## tetragonal Ti2W2CoCu3 (space group I4mm, No. 107)
GGA-PBE results
density of electronic states g(E) within roughly 0.2 eV on either side of the Fermi level: 0.860 states/eV per atom

## orthorhombic Ni6Sn2BiSb (space group Pmm2, No. 25)
r²SCAN results
density of electronic states g(E) within roughly 0.2 eV on either side of the Fermi level: 0.492 states/eV per atom

## Ti2CdN2 (space group P4mm), at 10 GPa
GGA-PBE results
density of electronic states g(E) within roughly 0.2 eV on either side of the Fermi level: 0.445 states/eV per atom

## cubic Fe3Si (triiron silicide) (space group Fm-3m, No. 225)
r2SCAN+rVV10 results
density of electronic states g(E) within roughly 0.2 eV on either side of the Fermi level: 0.677 states/eV per atom
Fermi-surface average of v_F: 4.146 10⁵ m/s
spin polarization near the Fermi level: -29.19 %
largest local spin magnetic moment μ_spin: 2.572 μB
lab value: ordered moment = 1.35 μB (DO3 ordered, for Fe, polarized neutron diffraction)

## Mo (space group Im-3m)
GGA-PBEsol results
density of electronic states g(E) within roughly 0.2 eV on either side of the Fermi level: 0.615 states/eV per atom
Fermi-surface average of v_F: 8.058 10⁵ m/s
Hill shear modulus: 126.4 GPa
Hill-averaged Young's modulus: 329.8 GPa
elastic stiffness coefficient c11: 496.6 GPa
elastic stiffness coefficient c12: 173.6 GPa
lab value: shear modulus = 125 GPa (polycrystal, 293 K), Young's modulus = 325 GPa (293 K), C11 = 440.8 GPa (bcc, single crystal, 298 K), C12 = 163 GPa (body-centered cubic, quoted earlier experiment)

## monoclinic Ni3In2Sb2 (space group Cm, No. 8)
r²SCAN results
density of electronic states g(E) within roughly 0.2 eV on either side of the Fermi level: 0.442 states/eV per atom

## rhombohedral NiCu2Al2 (space group R3m, No. 160)
GGA-PBEsol results
density of electronic states g(E) within roughly 0.2 eV on either side of the Fermi level: 0.469 states/eV per atom

## CuIn2 (space group Immm)
GGA-PBEsol results
density of electronic states g(E) within roughly 0.2 eV on either side of the Fermi level: 0.311 states/eV per atom
Fermi-surface average of v_F: 11.73 10⁵ m/s

## W2Ag (space group P-3m1)
GGA-PBE results
density of electronic states g(E) within roughly 0.2 eV on either side of the Fermi level: 0.744 states/eV per atom
Fermi-surface average of v_F: 4.292 10⁵ m/s
orientationally averaged unscreened plasma frequency: 5.566 eV
basal-plane Drude plasma energy ħω_p: 5.378 eV
Drude plasma energy ħω_p along the c axis: 5.923 eV
mean ρ_0 × λ over crystal directions: 8.919 10⁻¹⁶ Ω m²

## orthorhombic Sn2GePb (space group Pmm2, No. 25), +2.4% shear strain between [010] and [001]
r²SCAN results
density of electronic states g(E) within roughly 0.2 eV on either side of the Fermi level: 0.103 states/eV per atom

## orthorhombic AuBiH4 (space group Cmmm, No. 65), at 1 GPa
optB88-vdW results
density of electronic states g(E) within roughly 0.2 eV on either side of the Fermi level: 0.226 states/eV per atom

## monoclinic Li2Ag3In3 (space group Cm, No. 8), -1.5% biaxial strain in the (001) plane
PBE+D3(BJ) results
remark: doubtful: the k-mesh, or the interpolation on it, may be too coarse
density of electronic states g(E) within roughly 0.2 eV on either side of the Fermi level: 0.264 states/eV per atom

## hexagonal TaSiC2 (space group P6_3mc, No. 186)
LAK results
density of electronic states g(E) within roughly 0.2 eV on either side of the Fermi level: 0.302 states/eV per atom

## tetragonal Ti3MoRuCo (space group P4mm, No. 99), -1% biaxial strain in the (001) plane
GGA-PBE results
density of electronic states g(E) within roughly 0.2 eV on either side of the Fermi level: 0.754 states/eV per atom
spin polarization near the Fermi level: -7.21 %
largest local spin magnetic moment μ_spin: 0.505 μB
strain-induced change in total energy: 3.733 meV atom⁻¹
mean in-plane stress (negative in compression): -3.786 GPa

## hexagonal NbWSe4 (space group P-6m2, No. 187)
LDA results
density of electronic states g(E) within roughly 0.2 eV on either side of the Fermi level: 0.466 states/eV per atom

## Nb (columbium)
GGA-PBE results
density of electronic states g(E) within roughly 0.2 eV on either side of the Fermi level: 1.548 states/eV per atom
Fermi-surface average of v_F: 5.514 10⁵ m/s

## tetragonal ScAlAs2 (space group P4/mmm, No. 123)
GGA-PBE results
remark: doubtful
density of electronic states g(E) within roughly 0.2 eV on either side of the Fermi level: 0.238 states/eV per atom

## AgBaBi (space group P-6m2)
GGA-PBEsol results
remark: doubtful
density of electronic states g(E) within roughly 0.2 eV on either side of the Fermi level: 0.125 states/eV per atom

## CsAgF3 perovskite (space group I4/mcm), +4.5% biaxial strain in the (001) plane
GGA-PBE results
density of electronic states g(E) within roughly 0.2 eV on either side of the Fermi level: 0.191 states/eV per atom
mean in-plane stress (negative in compression): 1.123 GPa

## orthorhombic NiAg (space group Cmmm, No. 65)
GGA-PBEsol results
remark: doubtful
density of electronic states g(E) within roughly 0.2 eV on either side of the Fermi level: 1.008 states/eV per atom
spin polarization near the Fermi level: -39.29 %

## monoclinic TiNiGeSi (space group Pm, No. 6), +3% uniaxial strain along [100]
LDA results
density of electronic states g(E) within roughly 0.2 eV on either side of the Fermi level: 0.579 states/eV per atom

## trigonal Pb5C3Ge2 (space group P3m1, No. 156), at 1.5 GPa
LDA results
density of electronic states g(E) within roughly 0.2 eV on either side of the Fermi level: 0.228 states/eV per atom

## tetragonal Sr2Fe2OS2F2 (space group I4/mmm, No. 139)
GGA-PBE results
density of electronic states g(E) within roughly 0.2 eV on either side of the Fermi level: 0.402 states/eV per atom
largest local spin magnetic moment μ_spin: 3.389 μB
lab value: ordered moment = 3.3 μB (for Fe, give or take 0.1, taking the structure to be a non-collinear two-k one, at 12 to 20 K, by neutron diffraction, on a powder)

## hexagonal TaWS4 (space group P-6m2, No. 187), +1% biaxial strain in the (0001) plane
r²SCAN results
density of electronic states g(E) within roughly 0.2 eV on either side of the Fermi level: 0.388 states/eV per atom